Computed values

trigonal Ba₃Mg₂Cu₂Sb₄ (P3̄m1, No. 164), Sn_{Sb} (4-fold site), substitution level 1/16
functional: DFT-HSE06
calculated largest energy gap near the Fermi level: 0.550 eV
calculated energy separation between the highest filled and lowest empty states: 0.000 eV

CsSrN9 (C2/c)
functional: DFT-HSE06
calculated largest energy gap near the Fermi level: 5.189 eV
calculated energy separation between the highest filled and lowest empty states: 5.189 eV

monoclinic Cu₃Ga₃Se₂Te₄ (Cc, No. 9)
functional: DFT-HSE06
calculated largest energy gap near the Fermi level: 1.084 eV
calculated energy separation between the highest filled and lowest empty states: 1.084 eV

zircon-type ZrSiO₄
functional: DFT-HSE06
calculated largest energy gap near the Fermi level: 6.514 eV
calculated energy separation between the highest filled and lowest empty states: 6.514 eV
experimental value: band gap 7.1 eV (estimate from synchrotron-excited luminescence spectra)

orthorhombic Hg₂ZnO₃ (Cmc2₁, No. 36), V_{O} (q = 0) (2-fold site), supercell of 36 atoms
functional: r²SCAN0
calculated largest energy gap near the Fermi level: 1.907 eV
calculated energy separation between the highest filled and lowest empty states: 1.907 eV

orthorhombic BaTeS₃ (Pnma, No. 62)
functional: DFT-HSE06
calculated largest energy gap near the Fermi level: 2.772 eV
calculated energy separation between the highest filled and lowest empty states: 2.772 eV

CdZn5O6 (Cm), N substituting for O (site 5 of 6), 16.7% N
functional: DFT-r2SCAN
calculated largest energy gap near the Fermi level: 0.257 eV
calculated energy separation between the highest filled and lowest empty states: 0.000 eV

monoclinic KTeOF₃ (P2₁, No. 4), Sb_{Te}, substitution level 1/4
functional: DFT-HSE06
calculated largest energy gap near the Fermi level: 2.915 eV
calculated energy separation between the highest filled and lowest empty states: 2.201 eV
net μ_spin per cell: 1 Bohr magnetons
largest single-site spin moment (m_max): 0.186 Bohr magnetons

cubic NaLi₂Sb (Fm3̄m, No. 225)
functional: B1WC
calculated largest energy gap near the Fermi level: 1.420 eV
calculated energy separation between the highest filled and lowest empty states: 1.420 eV

orthorhombic Ga₄Se₃S (Pmc2₁, No. 26), As_{Se} (site 3 of 3), substitution level 1/12
functional: HLE16
calculated largest energy gap near the Fermi level: 1.351 eV
calculated energy separation between the highest filled and lowest empty states: 0.000 eV

orthorhombic AgCrTiS₄ (I2₁2₁2₁, No. 24)
functional: HISS
remark: doubtful
calculated largest energy gap near the Fermi level: 0.928 eV
calculated energy separation between the highest filled and lowest empty states: 0.928 eV
largest single-site spin moment (m_max): 3.014 Bohr magnetons

SrCaSSe (R3m)
functional: DFT-HSE06
calculated largest energy gap near the Fermi level: 3.130 eV
calculated energy separation between the highest filled and lowest empty states: 3.130 eV